[GLLB-SC] HfZr2GeO8 (I-4, No. 82), under biaxial strain of -0.5% in the (001) plane: calculated E_gap = 7.29 eV
[PBEsol+SOC] TaWRu3Co3 (P4mm, No. 99), under biaxial strain of -1.5% in the (001) plane: calculated E_gap = 0.00 eV
[PBEsol] ordered TaWSe2.5Te1.5 (P3m1, No. 156) (remark: doubtful: the average over energy may be far from the value at the Fermi level itself, and can even change the other way): density of states within about 0.4 eV of the Fermi energy = 0.430 states/eV per atom
[PBEsol] FeNiSbCl (P3m1, No. 156): formation energy = 0.09 eV/atom
[PBEsol] Hf3Ti2MoN6 (Pm, No. 6), under biaxial strain of -2.4% in the (010) plane: density of states within about 0.4 eV of the Fermi energy = 0.387 states/eV per atom, strain energy per atom = 22.13 meV atom⁻¹, average in-plane stress (tensile positive) = -14.54 GPa
[SCAN] CdCuO2 (R3m), -0.5% uniaxial strain along [0001]: magnetic moment = 0.25 μ_B/atom
[PET-OMat-S+D3(BJ) (machine-learned potential)] LaAsO4 (I41/amd), at 8 GPa: lowest q = 0 optical phonon frequency ν_opt (minus sign if imaginary) = -60.01 cm⁻¹
[r2SCAN] CoAl3 (P4/mmm, No. 123), under biaxial strain of +0.8% in the (001) plane: mean atomic volume = 13.9 Å³ per atom
[PBEsol] cubic lanthanum aluminum oxide, under biaxial strain of -0.75% in the (001) plane: density = 6.686 g/cm3, average distance from each atom to its closest neighbor = 2.031 Å, shortest O–neighbor distance in the first coordination shell = 1.871 Å, distance from O to its farthest first-shell neighbor = 1.896 Å, lattice strain perpendicular to the (001) planes = 0.560 % [experimental value: unstrained LaAlO3 (perovskite, R-3c): density 6.532 g/cm³ (from unit-cell volume)]
[PBE] ordered BaCl0.4Br1.6 (P4/n, No. 85) (remark: doubtful: it includes the strain energy of another functional's geometry): formation energy = -2.35 eV/atom
[MACE-MPA-0 (machine-learned potential)] Ti2PdZn (P4/mmm, No. 123): C11 = 123.4 GPa, C12 = 132.6 GPa, C13 = 109.3 GPa, C33 = 159.2 GPa, C44 = 60.11 GPa
[optB88-vdW] ScTaCl8 (P2), +2% biaxial strain in the (001) plane: strain energy per atom = 2.630 meV atom⁻¹, average in-plane stress (tensile positive) = 0.748 GPa
[SCAN] Na2Te (Fm-3m), +2.4% uniaxial strain along [111] (remark: doubtful: the cell may not be fully relaxed): strain energy per atom = 2.654 meV atom⁻¹, axial stress under uniaxial loading (tensile positive) = 0.821 GPa
[PBEsol] MoC (molybdenum monocarbide) (P63/mmc, No. 194), constrained to the MoN lattice: average distance from each atom to its closest neighbor = 2.155 Å, average distance from the C site to its 6 nearest neighbors = 2.155 Å
[HSE06] Hf2ZrSSe5 (P3m1, No. 156), +1.6% equibiaxial strain in (0001), other strain components zero: calculated smallest direct gap = 1.656 eV
[PBE+D3(BJ)] ordered Mg0.5Zn0.5H2O2 (P2/m, No. 10), under biaxial strain of +1.2% in the (100) plane: static dielectric constant ε0 = 8.4
[PBE] Ba2H3NO6 (P-62m): calculated smallest direct gap = 2.784 eV
[PBE] SrI2 (strontium iodide) (Pnma, No. 62), -0.75% uniaxial deformation along [100]: a-axis length = 12.48 Å, b lattice parameter = 5.055 Å, c = 8.525 Å, density = 4.217 g/cm3, average distance from each atom to its closest neighbor = 3.361 Å, shortest Sr–neighbor distance in the first coordination shell = 3.335 Å [experimental value: SrI2 (Pnma): a = 12.328, b = 4.92, c = 8.384 Å (diffraction, on the paper's own axes); unstrained SrI2 (Pbca): density 4549 kg/m³ (298 K)]
[PBEsol] SnSi4Ge5 (R3m), -2.25% biaxial strain in the (0001) plane: lattice strain perpendicular to the (0001) planes = 1.159 %
[r2SCAN] Ga6N5P (P3m1, No. 156): density of states within about 0.4 eV of the Fermi energy = 0.038 states/eV per atom
[PBE+D3(BJ)] ordered InSe0.75S0.25 (P3m1, No. 156): me* = 0.09 m₀
[LDA] Mg2Cd4S3Se3 (P3m1, No. 156), under 6 GPa pressure: hole effective mass (harmonic mean over directions) = 0.365 m₀
[PBE] WCrO6 (Cmm2) (remark: doubtful): me* = 1.02 m₀
[PBEsol] ordered Hf0.25Ti0.75O2 (Cmmm, No. 65), constrained to the GeTi3O8 lattice: average distance from each atom to its closest neighbor = 1.922 Å, average distance from the Hf site to its 6 nearest neighbors = 2.015 Å